Experiment gives La5Sb3 (P63/mcm) a = 9.42, c = 6.62 Å (D8_8). We ran r²SCAN on La5Sb3 [No. 193] and found that its density is 6.630 g/cm³, its mean distance to the nearest neighbour is 3.259 Å, its lattice constant a is 9.575 Å, its lattice constant c is 6.686 Å and its mean distance from the Sb site to its 11 nearest neighbours is 3.526 Å.
We ran PBE+D3(BJ) on BiIn3SeTe5 [Cm] and found that its density is 7.039 g/cm³, its mean distance to the nearest neighbour is 2.921 Å, its lattice constant a is 17.90 Å, its lattice constant b is 4.328 Å, its lattice constant c is 7.756 Å and its β of the conventional cell is 93.88 °.
When C3NTi4 [No. 166] is calculated with GGA-PBEsol, the density is 5.138 g/cm³, the mean distance to the nearest neighbour is 2.122 Å, the lattice constant a is 3.023 Å, the lattice constant c is 29.59 Å and the mean distance from the Ti site to its 6 nearest neighbours is 2.137 Å.
We ran GGA-PBE on Co3Pd2 [No. 139] and found that its density is 10.13 g/cm³, its mean distance to the nearest neighbour is 2.531 Å, its lattice constant a is 2.668 Å, its lattice constant c is 17.94 Å and its mean distance from the Co site to its 12 nearest neighbours is 2.569 Å.
When LiAlO2 (R-3m) is measured, the density is 3.41 g/cm³ (α) and a = 2.799, c = 14.18 Å. We ran GGA-PBE on alpha-lithium metaaluminate [No. 166] and found that its density is 3.314 g/cm³, its mean distance to the nearest neighbour is 1.977 Å, its lattice constant a is 2.825 Å, its lattice constant c is 14.34 Å and its mean distance from the Al site to its 6 nearest neighbours is 1.929 Å.
When Mo2S3Te [P-3m1] (P3m1 order with 5% unlike pairs) is calculated with PBE+D3(BJ), the density is 6.099 g/cm³, the mean distance to the nearest neighbour is 2.458 Å, the lattice constant a is 3.231 Å and the lattice constant c is 25.04 Å.
When CuNiSi2 [No. 31] is calculated with GGA-PBEsol, the density is 5.886 g/cm³, the mean distance to the nearest neighbour is 2.312 Å, the lattice constant a is 3.470 Å, the lattice constant b is 5.084 Å, the lattice constant c is 5.706 Å and the mean distance from the Ni site to its 10 nearest neighbours is 2.507 Å.
In experiments on GeO2 (P42/mnm), the density is 6.279 g/cm³ (rutile structure, 298 K) and a = 4.395, c = 2.86 Å (X-ray diffraction). When rutile germanium oxide [No. 136] is calculated with GGA-PBE, the density is 5.933 g/cm³, the mean distance to the nearest neighbour is 1.900 Å, the lattice constant a is 4.489 Å, the lattice constant c is 2.906 Å and the shortest distance from Ge to another atom is 1.900 Å.
Experimentally, O3SrV (Pm-3m) has a = 3.841 Å (perovskite, powder diffraction). We ran GGA-PBEsol on cubic perovskite O3SrV and found that its density is 5.579 g/cm³, its mean distance to the nearest neighbour is 2.066 Å, its lattice constant a is 3.815 Å and its mean distance from the V site to its 6 nearest neighbours is 1.907 Å.
We ran GGA-PBEsol on LiPb [Fd-3m] and found that its density is 7.232 g/cm³, its mean distance to the nearest neighbour is 3.173 Å, its lattice constant a is 7.327 Å and its mean distance from the Pb site to its 8 nearest neighbours is 3.173 Å.
When FeHf2LiO6 [No. 38] is calculated with r²SCAN (remark: not the ground state), the density is 6.291 g/cm³, the mean distance to the nearest neighbour is 1.944 Å, the lattice constant a is 7.991 Å, the lattice constant b is 5.575 Å and the mean distance from the Li site to its 20 nearest neighbours is 3.306 Å.
We ran GGA-PBEsol on double perovskite Ba2MoO6Zn (biaxially strained by -2.25% in the (001) plane) and found that its density is 6.860 g/cm³, its mean distance to the nearest neighbour is 2.101 Å, its shortest distance from O to its first shell of neighbours is 1.906 Å, its longest distance from O to its first shell of neighbours is 2.213 Å and its strain normal to the (001) plane is 2.736 %.
In the lab, SiC (mixed 4H and 6H, P63mc) shows a density of 3.21 g/cm³ (ceramic, sintered with 1.5 wt% C added, about 0.6 wt% O in powder). We ran GGA-PBE on rock-salt silicon carbide and found that its density is 3.989 g/cm³, its mean distance to the nearest neighbour is 2.028 Å, its lattice constant a is 4.057 Å and its shortest distance from Si to another atom is 2.028 Å.
When As2GaIn2N [No. 156] is calculated with GGA-PBEsol, the density is 5.871 g/cm³, the mean distance to the nearest neighbour is 2.319 Å, the lattice constant a is 3.925 Å, the lattice constant c is 9.819 Å and the mean distance from the N site to its 4 nearest neighbours is 2.287 Å.
We ran GGA-PBEsol on InGaSe3 [C2/m] and found that its density is 5.732 g/cm³, its mean distance to the nearest neighbour is 2.561 Å, its lattice constant a is 16.44 Å, its lattice constant b is 3.977 Å, its lattice constant c is 7.674 Å and its β of the conventional cell is 103.3 °.
We ran GGA-PBEsol on GeSiZr [No. 15] and found that its density is 6.279 g/cm³, its mean distance to the nearest neighbour is 2.682 Å, its lattice constant a is 5.136 Å, its lattice constant b is 8.745 Å, its lattice constant c is 5.199 Å and its β of the conventional cell is 119.6 °.
When AlNi6Si [No. 123] is calculated with GGA-PBE, the density is 7.644 g/cm³, the mean distance to the nearest neighbour is 2.474 Å, the lattice constant a is 3.540 Å, the lattice constant c is 7.060 Å and the mean distance from the Si site to its 12 nearest neighbours is 2.477 Å.
In the lab, SnO2 (cassiterite, P42/mnm) shows a density of 6.95 g/cm³ (single crystal). We ran GGA-PBEsol on stannic oxide (SnO2) [No. 56] and found that its density is 4.617 g/cm³, its mean distance to the nearest neighbour is 1.955 Å, its lattice constant a is 5.804 Å, its lattice constant b is 9.991 Å, its lattice constant c is 7.478 Å and its mean distance from the Sn site to its 4 nearest neighbours is 1.989 Å.
When Mo2N5W3 [No. 187] is calculated with GGA-PBE, the density is 13.09 g/cm³, the mean distance to the nearest neighbour is 2.182 Å, the lattice constant a is 2.870 Å, the lattice constant c is 14.46 Å and the mean distance from the Mo site to its 6 nearest neighbours is 2.212 Å.
We ran GGA-PBE on BaGe2O6Sr [No. 123] and found that its density is 6.475 g/cm³, its mean distance to the nearest neighbour is 2.103 Å, its lattice constant a is 3.911 Å, its lattice constant c is 7.815 Å and its mean distance from the Ge site to its 6 nearest neighbours is 1.955 Å.
We ran GGA-PBE on Pb3Ge13 [P3m1] and found that its density is 5.958 g/cm³, its mean distance to the nearest neighbour is 2.551 Å, its lattice constant a is 4.228 Å, its lattice constant c is 28.18 Å and its mean distance from the Pb site to its 4 nearest neighbours is 2.714 Å.
Experiment gives SrPbO3 (orthorhombic distorted perovskite, Pnma) a density of 7.79 g/cm³. When strontium plumbate (SrPbO3) [No. 140] is calculated with GGA-PBE, the density is 7.394 g/cm³, the mean distance to the nearest neighbour is 2.278 Å, the lattice constant a is 5.933 Å, the lattice constant c is 8.747 Å and the shortest distance from Pb to another atom is 2.187 Å.
When HfO9Sr3Zr2 [No. 123] is calculated with GGA-PBE, the density is 5.891 g/cm³, the mean distance to the nearest neighbour is 2.249 Å, the lattice constant a is 4.162 Å, the lattice constant c is 12.49 Å and the mean distance from the Sr site to its 12 nearest neighbours is 2.944 Å.
As measured, Pt3Fe (isoferroplatinum, Pm-3m) has a density of 18.42 g/cm³ (calculated from X-ray cell). When Pt3Fe [C2/m] is calculated with GGA-PBEsol (remark: not the ground state), the density is 18.58 g/cm³, the mean distance to the nearest neighbour is 2.681 Å, the lattice constant a is 9.070 Å, the lattice constant b is 2.722 Å, the lattice constant c is 4.724 Å and the β of the conventional cell is 100.7 °.
We ran GGA-PBE on V2MnCoBi2 [R3m] and found that its density is 9.920 g/cm³, its mean distance to the nearest neighbour is 2.499 Å, its lattice constant a is 4.268 Å, its lattice constant c is 20.18 Å and its mean distance from the Bi site to its 4 nearest neighbours is 2.585 Å.
We ran GGA-PBEsol on B2Cl8LiNa [No. 38] and found that its density is 2.006 g/cm³, its mean distance to the nearest neighbour is 1.984 Å, its lattice constant a is 8.404 Å, its lattice constant b is 7.859 Å, its lattice constant c is 8.400 Å and its mean distance from the Cl site to its first shell of neighbours is 1.853 Å.
We ran GGA-PBEsol on lead hafnate (PbHfO3) [No. 87] and found that its density is 8.657 g/cm³, its mean distance to the nearest neighbour is 2.014 Å, its lattice constant a is 13.00 Å, its lattice constant c is 3.939 Å and its mean distance from the Hf site to its 4 nearest neighbours is 1.997 Å.
Experimentally, SrZrO3 (Pnma) has a density of 5.48 g/cm³. When strontium zirconium oxide (SrZrO3) [No. 63] is calculated with GGA-PBEsol, the density is 5.477 g/cm³, the mean distance to the nearest neighbour is 2.187 Å, the lattice constant a is 8.139 Å, the lattice constant b is 8.244 Å, the lattice constant c is 8.200 Å and the shortest distance from Zr to another atom is 2.088 Å.
When GaN4Sc3 [No. 12] is calculated with GGA-PBEsol, the density is 5.028 g/cm³, the mean distance to the nearest neighbour is 2.185 Å, the lattice constant a is 10.29 Å, the lattice constant b is 3.121 Å, the lattice constant c is 5.427 Å and the β of the conventional cell is 99.02 °.
When Hf2MoO8Ti [No. 111] is calculated with GGA-PBEsol, the density is 8.421 g/cm³, the mean distance to the nearest neighbour is 1.959 Å, the lattice constant a is 5.028 Å, the lattice constant c is 4.904 Å and the mean distance from the Mo site to its 8 nearest neighbours is 2.182 Å.
Experimentally, unstrained GaSb (zincblende, F-43m) has a density of 5.63 g/cm³ (300 K). We ran GGA-PBEsol on zinc-blende gallium antimonide (biaxially strained by -2% in the (001) plane) and found that its density is 5.697 g/cm³, its mean distance to the nearest neighbour is 2.628 Å, its shortest distance from Sb to its first shell of neighbours is 2.628 Å, its longest distance from Sb to its first shell of neighbours is 2.628 Å and its strain normal to the (001) plane is 1.828 %.
When HfO3Zn [No. 161] is calculated with GGA-PBEsol, the density is 8.492 g/cm³, the mean distance to the nearest neighbour is 2.003 Å, the lattice constant a is 5.264 Å, the lattice constant c is 14.27 Å and the mean distance from the Hf site to its 6 nearest neighbours is 2.079 Å.